rhombohedral LiNbO3 (R3c) / DFT (LDA) / mean atomic volume 10.2 Å³ per atom; vs measured: volume 10.61 Å³/atom (293 K, diffraction)
La2Ni2Pd2Zn3Ge3 (P-3m1) / DFT (PBE) / mean atomic volume 18.2 Å³ per atom
VTiCN (R3m) / DFT (PBEsol) / mean atomic volume 9.1 Å³ per atom
Al2CS (R3m) / DFT (PBEsol) / mean atomic volume 15.4 Å³ per atom
In2AlGaO6 (R3) / MACE-MPA-0 (machine-learned potential) / mean atomic volume 11.0 Å³ per atom
ZrTe2 (P-3m1) / PBE+D3(BJ) / mean atomic volume 28.3 Å³ per atom
InAlO3 (Cm) / DFT (PBEsol) / mean atomic volume 11.1 Å³ per atom
Nb2AsP (Imm2) / MACE-MPA-0 (machine-learned potential) / mean atomic volume 16.5 Å³ per atom
Mg6SeSTe4 (Cm) / PET-OMat-S (machine-learned potential) / mean atomic volume 24.2 Å³ per atom
CdZnO2 (P3m1) / DFT (PBE) / mean atomic volume 14.6 Å³ per atom
Zn6SSe5 (Cm) / PET-OMAD-S (machine-learned potential) / mean atomic volume 21.8 Å³ per atom
Na2TaNbO6 (C2) / MACE-MPA-0 (machine-learned potential) / mean atomic volume 14.1 Å³ per atom